{"compound": "KMg4SbBi2", "space_group": "P4/mmm", "method": "DFT (r2SCAN)", "E_form [eV atom⁻¹]": -0.5}
{"compound": "InYScAl", "space_group": "F-43m", "method": "HISS", "frequency of the lowest Γ-point optical mode (negative values denote imaginary frequencies) [cm^-1]": 155.8}
{"compound": "Zr3AuN", "space_group": "Pm-3m", "method": "hybrid DFT (HSE06)", "E_form [eV atom⁻¹]": -1.1}
{"compound": "LuAsO4", "space_group": "I41/a", "method": "optB88-vdW", "E_form [eV atom⁻¹]": -2.6}
{"compound": "Ba2SiO4", "space_group": "I4/mmm", "method": "DFT (PBEsol)", "cell volume per atom [Å3/atom]": 14, "expt.": "Ba2SiO4 (Pnma): volume = 15.84 Å³/atom (diffraction)"}
{"compound": "ordered Sb2S0.5Se2.5", "space_group": "C2/m", "method": "vdW-DF", "remark": "doubtful: it includes the strain energy of another functional's geometry", "E_form [eV atom⁻¹]": -0.2}
{"compound": "Ca3La2", "space_group": "R-3m", "system": "under an applied pressure of 4 GPa", "method": "hybrid DFT (HSE06)", "calculated band gap Eg [eV]": 0.0}
{"compound": "Ag2RuBr6", "space_group": "Fm-3m", "system": "in the K2RuBr6 lattice", "method": "LAK", "net spin moment [Bohr magnetons per atom]": 0.2}
{"compound": "Ba2ZrPbO6", "space_group": "Fm-3m", "system": "+1% uniaxial strain along [111], other dimensions held", "method": "DFT (PBEsol)", "remark": "without LO-TO splitting", "ω_max(Γ) [cm^-1]": 734}
{"compound": "CoNi4Al5", "space_group": "P4/mmm", "method": "EAM (force field)", "frequency of the lowest Γ-point optical mode (negative values denote imaginary frequencies) [cm^-1]": 77.16}
{"compound": "Fr2ZnH4", "space_group": "I4/mmm", "method": "DFT (r2SCAN)", "cell volume per atom [Å3/atom]": 20}
{"compound": "rhombohedral LaFeO3", "system": "-2% uniaxial strain parallel to [0001]", "method": "DFT (LDA)", "net spin moment [Bohr magnetons per atom]": 0.8, "expt.": "unstrained LaFeO3 (orthorhombic perovskite, Pnma): saturation moment per atom = 0.0088 μB (single crystal, in a saturating field, weak ferromagnetic moment of canted antiferromagnet)"}